Simulation summary

Q: What does LDA give for lithium zinc antimonide (space group P63mc) (uniaxial strain ∥ [010]: +1.2%)?
A: The mean transverse strain is -0.327 %.

Q: What does MACE-MPA-0 (machine-learned potential) give for Fe (space group Fm-3m)?
A: The volume is 10.3 Å³ per atom.
As measured, Fe (Im-3m) has a volume of 11.76 Å³/atom (298 K, diffraction).

Task: estimate the GGA-PBEsol result for GaBPSb (space group Pmm2).
Answer: density of states within about 0.2 eV of the Fermi level 0.304 states/eV per atom and mean Fermi velocity 8.045 10⁵ m/s

Task: estimate the PBE+D3(BJ) result for ordered W0.5Mo0.5S2 (space group Pm) (+1.5% isotropic strain within the (001) plane).
Answer: longest distance from Mo to its first shell of neighbours 2.419 Å and strain normal to the (001) plane -0.751 %

Task: estimate the r²SCAN result for PbRuO3 (space group Pm-3m) (remark: doubtful).
Answer: volume 12.4 Å³ per atom

Q: What does PET-OMat-S (machine-learned potential) give for ordered Zr0.25Ti0.75O2 (space group C222) (uniaxial [001] strain of +3%, laterally clamped)?
A: The energy relative to the unstrained cell is 9.231 meV/atom and the uniaxial stress, positive in tension is 7.768 GPa.

Task: estimate the GGA-PBE result for wurtzite magnesium telluride.
Answer: volume 34.4 Å³ per atom
In experiments on it, the volume is 32.42 Å³/atom (diffraction).

Q: What does LDA give for W3MoSe4Te4 (space group Pm) (uniaxial strain ∥ [100]: +1.2%)?
A: The calculated smallest direct gap is 0.929 eV.

Task: estimate the GGA-PBEsol result for HgBe4SSe4 (space group Imm2).
Answer: bulk modulus 75 GPa

Q: What does GGA-PBEsol give for NaLaHfTiO6 (space group F-43m) (remark: doubtful)?
A: The hole mass (harmonic mean over directions) is 1.387 m_e.

Task: estimate the BLYP result for ordered WS1.5Se0.5 (space group P-6m2) (ordered P-6m2 structure with 15% unlike-atom pairs).
Answer: calculated band gap 0.96 eV

Q: What does rev-vdW-DF2 give for TaMoTe4 (space group P-6m2)?
A: The volume is 26.1 Å³ per atom.